{"formula": "Sc2F3Cl3", "sg": "P-6m2", "case": "on the lattice of Lu2F3Cl3", "xc": "DFT (PBEsol)", "electron effective mass m* [mₑ]": 1.57}
{"formula": "InGaAl2S5O", "sg": "P1", "xc": "r2SCAN meta-GGA", "remark": "doubtful", "electron effective mass m* [mₑ]": 0.24}
{"formula": "ZrSiC₂", "sg": "P3m1, #156", "case": "(0001) biaxial strain, ε = -1.6%", "xc": "DFT-LDA", "electron effective mass m* [mₑ]": 0.66}
{"formula": "GeBi₂Te₄", "sg": "R3̄m, #166", "xc": "rev-vdW-DF2", "electron effective mass m* [mₑ]": 0.12}
{"formula": "Mo₂W₂S₅Se₃", "sg": "Pm, #6", "case": "+2.4% strain along the [100] axis, no transverse cell relaxation", "xc": "PBE+D3(BJ)", "remark": "doubtful", "electron effective mass m* [mₑ]": 0.65}
{"formula": "brookite titanium(IV) oxide", "case": "(001) biaxial strain, ε = -0.5%", "xc": "DFT (PBE)", "electron effective mass m* [mₑ]": 1.43, "experiment": "unstrained TiO2 (anatase, I41/amd): electron mass = 1 m_e (approximate)"}
{"formula": "YAlN2", "sg": "C2/m", "xc": "DFT (PBEsol)", "electron effective mass m* [mₑ]": 0.38}
{"formula": "ordered In₀.₂₅Ga₀.₇₅P", "sg": "Pm, #6", "xc": "PBE+D3", "electron effective mass m* [mₑ]": 0.11}
{"formula": "BiNbC2", "sg": "P63mc", "case": "at 1 GPa", "xc": "r2SCAN+D3(BJ)-ATM", "electron effective mass m* [mₑ]": 0.41}
{"formula": "MgGeO₂", "sg": "P4/nmm, #129", "xc": "DFT (PBE)", "electron effective mass m* [mₑ]": 0.43}
{"formula": "SbVBr8", "sg": "P2", "case": "-1.5% biaxial strain in the (010) plane", "xc": "PBE+D3(BJ)", "remark": "doubtful: the gap is so narrow that the bands may be inverted", "electron effective mass m* [mₑ]": 0.87}
{"formula": "ScAlN2", "sg": "R-3m", "case": "-0.5% biaxial strain in the (10-10) plane", "xc": "rev-vdW-DF2", "remark": "doubtful", "electron effective mass m* [mₑ]": 0.36}
{"formula": "GaAlAsP", "sg": "Cm", "case": "-1.5% uniaxial strain along [100]", "xc": "r2SCAN meta-GGA", "electron effective mass m* [mₑ]": 0.39}
{"formula": "Al₂ScLuO₆", "sg": "I4̄2m, #121", "xc": "DFT (PBE)", "electron effective mass m* [mₑ]": 1.20}
{"formula": "In2ClBr", "sg": "P4/mmm", "xc": "DFT-LDA", "remark": "doubtful", "electron effective mass m* [mₑ]": 0.11}
{"formula": "ordered W₀.₂₅Mo₀.₇₅Te₂", "sg": "Pmm2, #25", "xc": "PBE+rVV10L", "remark": "doubtful", "electron effective mass m* [mₑ]": 0.53}
{"formula": "ZnSnO3", "sg": "R32", "xc": "LDA+U", "electron effective mass m* [mₑ]": 0.20}
{"formula": "SiO₂ (silicon(IV) oxide)", "sg": "Imma, #74", "case": "(100) biaxial strain, ε = +1.6%", "xc": "DFT (PBE)", "electron effective mass m* [mₑ]": 0.60, "experiment": "SiO2 (amorphous): electron mass = 0.5 m_e (film, tunnelling effective mass, thermally grown thin oxide, Fowler-Nordheim tunnelling)"}
{"formula": "Ta₂O₅ (ditantalum pentoxide)", "sg": "Pmm2, #25", "xc": "mBJ", "electron effective mass m* [mₑ]": 0.71}
{"formula": "Sr2HfPbO6", "sg": "Pmm2", "xc": "SCAN", "electron effective mass m* [mₑ]": 0.26}
{"formula": "Y2InGaO6", "sg": "P-6m2", "case": "+2% uniaxial strain along [1-100]", "xc": "WC", "electron effective mass m* [mₑ]": 0.37}
{"formula": "BiGaO₄", "sg": "P3₁21, #152", "case": "(0001) biaxial strain, ε = -1.5%", "xc": "DFT (PBE)", "electron effective mass m* [mₑ]": 0.38}
{"formula": "Ga₅In₃Se₆S₂", "sg": "P3m1, #156", "case": "(0001) biaxial strain, ε = +1%", "xc": "r2SCAN+D3(BJ)", "electron effective mass m* [mₑ]": 0.15}
{"formula": "PbCdSTe", "sg": "R3m, #160", "case": "lattice parameters set to CdHgSTe values", "xc": "DFT (PBE)", "electron effective mass m* [mₑ]": 0.46}
{"formula": "Sc2GaAlS6", "sg": "Cm", "xc": "r2SCAN meta-GGA", "electron effective mass m* [mₑ]": 0.43}
{"formula": "BiNbLi₂O₆", "sg": "R3̄, #148", "case": "uniaxial strain ε = +1.5% along [0001]", "xc": "DFT (PBEsol)", "electron effective mass m* [mₑ]": 0.73}
{"formula": "SnHf₂S₃Se₃", "case": "2D sheet, under an in-plane biaxial strain of +1.5%", "xc": "r2SCAN meta-GGA", "electron effective mass m* [mₑ]": 0.41}
{"formula": "GaIn₃Se₃S", "case": "2D sheet, under an in-plane biaxial strain of +1.2%", "xc": "r2SCAN meta-GGA", "electron effective mass m* [mₑ]": 0.20}
{"formula": "SnZrS₃Se", "sg": "P3m1, #156", "case": "uniaxial strain ε = -1.5% along [11̄00]", "xc": "PBE+D3(BJ)", "remark": "doubtful: the gap is so narrow that the bands may be inverted", "electron effective mass m* [mₑ]": 0.44}
{"formula": "ZnSe (zinc monoselenide)", "sg": "P3m1, #156", "xc": "DFT (PBE)", "electron effective mass m* [mₑ]": 0.09, "experiment": "ZnSe (F-43m): electron mass = 0.13 m_e"}
{"formula": "ordered In₀.₅Al₀.₅N", "sg": "Pna2₁, #33", "case": "+2% strain along the [010] axis, no transverse cell relaxation", "xc": "DFT-LDA", "electron effective mass m* [mₑ]": 0.20}
{"formula": "3R-MoSe2", "sg": "R3m", "case": "+1.5% biaxial strain in the (0001) plane, other dimensions held", "xc": "PBE+D3(BJ)", "electron effective mass m* [mₑ]": 0.63, "experiment": "MoSe2 (1H monolayer, P63/mmc): electron mass = 0.8 m_e (monolayer, temperature dependence of Shubnikov-de Haas oscillation amplitude)"}